compound & symmetry & system & method & remark & result & measured \\
\hline
Nb3Cr & C2/m & - & DFT (r2SCAN) & - & elastic Debye temperature 282.8 K & - \\
BaMnCoP2 & - & slab cut parallel to the (100) plane, about 8 Å thick, with nickel in place of the outermost manganese & DFT (r2SCAN) & doubtful & calculated band gap 0.00 eV & - \\
Ti3MoCo2 & - & (101) film, about 9 Å thick ({310} on the underlying cubic axes), with Rh for the outermost Co & hybrid DFT (HSE06) & - & calculated band gap 0.00 eV & - \\
InAlPAs(010) slab & Cm & 10.2 Å thick film & sX-LDA & - & calculated band gap 1.33 eV & - \\
Hf3TiSe8 & P2/m & point defect As_Se (site 3 of 4), x_As = 6.25% & vdW-DF-cx & - & density of states within about 0.4 eV of the Fermi level 0.225 states/eV per atom & - \\
Ba2CaNi3Sn3Ge6 & Fmm2 & - & BLYP & doubtful: it includes the strain energy of another functional's geometry & formation energy -0.28 eV/atom & - \\
InAl3PAs3 & R3m & (11-20) surface, 4.1 Å film & DFT (r2SCAN) & - & surface energy 0.65 J/m2 & - \\
CdZnTe2 & P-4m2 & point defect Cd_Te^{×} (next to 4 Cd), relative to the pure elements, supercell of 32 atoms & DFT (r2SCAN) & doubtful & formation energy 3.20 eV & - \\
orthorhombic CuGeO3 & - & point defect Te_Cu, 1/8 substitution & r2SCAN+D3(BJ)-ATM & not the ground state; doubtful & calculated widest gap near the Fermi level 0.829 eV & undoped CuGeO3 (orthorhombic chain germanate, Pmma): band gap = 3.5 eV (optical absorption) \\
CuBiSF2 & Cmcm & - & r2SCAN+D3(BJ)+SOC & - & electron effective mass 0.67 m_e & - \\
HfZr2(10-10) slab & P6/mmm & 12.9 Å thick film & hybrid DFT (HSE06) & - & calculated band gap 0.00 eV & bulk HfZr2 (phase not stated): band gap = 0 eV (a metal, no gap) \\
VTiTaC3 & P3m1 & point defect v_C^{×} (next to 3 Ta and 3 Ti), supercell size: 24 atoms & r2SCAN+rVV10 & - & density of states within about 0.4 eV of the Fermi level 0.383 states/eV per atom & - \\
Sc6RuBi2 & P-62m & neutral Bi vacancy, 27-atom cell, from the pure elements & DFT (LDA) & doubtful: it includes the strain energy of another functional's geometry & formation energy 3.67 eV & - \\
HfTaS3Se & Pm & 2D sheet, 1 monolayer & TM & doubtful & work function 5.14 eV & - \\
RbEuO2 & R-3m & point defect V_Rb^{×}, supercell size: 28 atoms & DFT (PBEsol) & - & mean outward shift of the defect site's first shell of neighbours 0.091 Å; largest shift of a host atom 0.108 Å & - \\
FeBi2SnO6(010) slab & P2_1/c & 9.0 Å thick film & SevenNet-0 (machine-learned potential) & - & surface energy 0.59 J/m2 & - \\
MnIr4(110) slab & I4/m & 4.2 Å thick film & SevenNet-l3i5 (machine-learned potential) & not the ground state & surface energy 3.02 J/m2 & - \\
V3Ga2N & P4132 & Cl substituting for N, 1 in 4 & DFT (r2SCAN) & - & lattice constant a 6.667 Å; mean distance from the doped site to its 6 nearest neighbours 2.294 Å; change in volume per atom 5.110 % & - \\
Y2Ge & P31m & point defect V_Y^{×} (12-fold site), 27-atom supercell, Y-rich conditions & PET-OMat-S (machine-learned potential) & - & formation energy 1.52 eV & - \\
Cd5SSe4 & I-4 & (100) surface, 14.3 Å film & hybrid DFT (HSE06) & - & calculated band gap 1.44 eV & - \\
MoCuAl2 & P4/mmm & point defect In_Al, x_In = 6.25% & DFT (PBEsol) & - & density of states within about 0.4 eV of the Fermi level 0.566 states/eV per atom; largest spin moment on one atom 0.000 μB & - \\
Mg6AuGa & I4/mmm & - & hybrid DFT (HSE06) & - & density of states within about 0.2 eV of the Fermi level 0.294 states/eV per atom & - \\
α-PbO2 & - & - & TM & - & formation energy -0.97 eV/atom & formation enthalpy = -265.77 kJ/mol (α, orthorhombic, 298 K) \\
Cu3AsSe4 & I-42m & point defect Mg_As, 1/4 substitution & DFT (PBEsol) & - & substitution energy -1.70 eV & - \\